Calculated properties

compound & symmetry & case & measured & theory & remark & result \\
\hline
Na₂PtO₂ & Immm & - & - & rVV10 & - & calculated direct gap Eg,dir 1.831 eV \\
CoNi₂RuSi₈ & P4/mmm & - & - & PET-OMat-S (machine-learned potential) & - & ΔHf -0.39 eV per atom \\
HfSnSe₂Te₂ & Pm & 2D sheet, thickness of 2 layers & - & PBE+D3(BJ) & - & mean nearest-neighbour (NN) spacing 2.746 angstrom; thickness t measured between outermost atomic centres 9.904 angstrom; average interlayer distance d 6.481 angstrom \\
Cd3ZnS2Se2 & R3m & (11-20) surface, 6.2 Å film & - & PBE+D3 & doubtful: it includes the strain energy of another functional's geometry & E_surf 0.55 J/m2 \\
InAl₂P₃ & - & (010) slab, approximately 12 Å thick, {110} in cubic notation & - & PBE & - & calculated band gap 1.12 eV \\
orthorhombic germanium(II) sulfide & Pnma & 2D sheet, thickness of 3 layers & GeS (Pnma): electron affinity = 4.11 eV (photoemission ionisation energy minus band gap) & HSE06@PBE & - & CBM depth below vacuum 3.31 eV \\
InGaTe5 & I-4 & - & - & HSE06@PBE & - & calculated band gap 1.40 eV \\
MgCdZnTe3 & P3m1 & - & - & PBE0@PBE & - & calculated direct gap Eg,dir 2.411 eV \\
In₂Al₃As₅ & R3m & Ge on the Al site (site 3 of 3), x_Ge = 16.7% & - & PBEsol & - & calculated HOMO-LUMO gap 0.000 eV \\
Li₁₆Nb₂N₈O & R-3 & neutral Li monovacancy (next to 5 Li and 4 N), periodic cell with 27 atoms & - & AM05 & - & calculated widest gap in the density of states around EF 3.334 eV; calculated HOMO-LUMO gap 0.000 eV \\
zinc-blende AlP & F-43m & (110) surface, 7.7 Å film & - & PBE & doubtful: it includes the strain energy of another functional's geometry & E_surf 0.89 J/m2 \\
anti-Ruddlesden–Popper Ca₄Bi₂O(100) surface & - & 11.7 Å thin film & - & r²SCAN & doubtful: it includes the strain energy of another functional's geometry & E_surf 0.96 J/m2 \\